{"formula": "CdHgS₄Zn₂", "sg": "P3m1, trigonal", "xc": "MACE-MPA-0 (machine-learned potential)", "volume [Å^3/atom]": 23.3}
{"formula": "InGaN2", "sg": "P3m1", "xc": "BLYP+D3", "volume [Å^3/atom]": 14.2}
{"formula": "FePd", "sg": "Pm3̄m, cubic", "xc": "r²SCAN", "remark": "not the ground state", "volume [Å^3/atom]": 14.0}
{"formula": "C₃O₈Sn", "sg": "C2, monoclinic", "xc": "LDA", "volume [Å^3/atom]": 9.1}
{"formula": "beta′-RuTa", "case": "initial symmetry P4/mmm", "experiment": "volume = 15.96 Å³/atom (diffraction)", "xc": "r²SCAN", "volume [Å^3/atom]": 15.8}
{"formula": "La2FeO4", "sg": "Fmmm", "xc": "MACE-MPA-0 (machine-learned potential)", "remark": "not the ground state; doubtful", "volume [Å^3/atom]": 14.1}
{"formula": "SnAl7", "sg": "P4/mmm", "xc": "optB86b-vdW", "volume [Å^3/atom]": 18.0}
{"formula": "CaO₂TeTi", "sg": "P4/mmm, tetragonal", "xc": "LDA", "volume [Å^3/atom]": 17.0}
{"formula": "Al₂GaInN₄", "sg": "P4/mmm, tetragonal", "xc": "PBEsol", "volume [Å^3/atom]": 9.8}
{"formula": "Nd₄O₈PbSr", "sg": "Amm2, orthorhombic", "xc": "PBE", "volume [Å^3/atom]": 16.8}
{"formula": "ordered Ga₀.₅Al₀.₅N", "sg": "R3m, rhombohedral", "xc": "PET-OMat-S (machine-learned potential)", "volume [Å^3/atom]": 11.2}
{"formula": "Se₆Sn₂Zr", "sg": "C2/m, monoclinic", "xc": "rev-vdW-DF2", "volume [Å^3/atom]": 26.1}
{"formula": "MgZn2Te3", "sg": "P3m1", "case": "+1.6% biaxial strain in the (11-20) plane", "xc": "PET-OMat-S (machine-learned potential)", "volume [Å^3/atom]": 31.8}
{"formula": "SSeSn₅Te₃", "sg": "I4mm, tetragonal", "xc": "CHGNet 0.3.0 (machine-learned potential)", "volume [Å^3/atom]": 30.9}
{"formula": "O₄SiTi", "sg": "Cmmm, orthorhombic", "xc": "PBE+U", "volume [Å^3/atom]": 9.5}
{"formula": "ordered AlSe₀.₅S₀.₅", "sg": "R3m, rhombohedral", "xc": "r2SCAN+D3(BJ)", "volume [Å^3/atom]": 23.2}